Computed values

compound  symmetry  case  functional  remark  result  expt.
high-temperature clinoenstatite (MgSiO3)  #15  -  PBE0  -  computed direct gap Eg,dir 7.513 eV  MgSiO3 (enstatite, Pbca): band gap = 8.8 eV (300 K, normal-incidence specular reflectance)
MoSSe  #186  -  HSEsol  -  computed direct gap Eg,dir 2.120 eV  -
CuInSe2  #115  +3% strain along [001], no Poisson relaxation  PET-OMat-S (machine-learned potential)  -  softest optical mode frequency at q = 0 (negative if unstable) 53.21 cm⁻¹  -
Ti2PN  #123  under an applied pressure of 3 GPa  SCAN  -  density of states within about 0.2 eV of the Fermi energy 0.545 states/eV per atom; Fermi velocity averaged over the Fermi surface 5.526 10⁵ m/s  -
purple plague (AuAl2)  Fm-3m  -1.6% uniaxial strain along [001]  GGA-PBEsol  -  atomic volume 18.2 A^3/atom  unstrained AuAl2 (Fm-3m): volume = 18.00 Å³/atom (diffraction)
HfWO5  #107  under an applied pressure of 4.5 GPa  PW91  -  computed band-gap energy 1.64 eV  -
cubic Ag2O  Pn-3m  -  GGA-PBE  without LO-TO splitting  highest phonon wavenumber at q = 0 (without LO–TO splitting) 515 cm⁻¹  highest zone-centre phonon = 540 cm⁻¹ (powder, 300 K, far-infrared absorption)
Nb4AsP3  C2  -1% uniaxial strain along [010]  GGA-PBE  doubtful  density of states within about 0.2 eV of the Fermi energy 0.120 states/eV per atom  -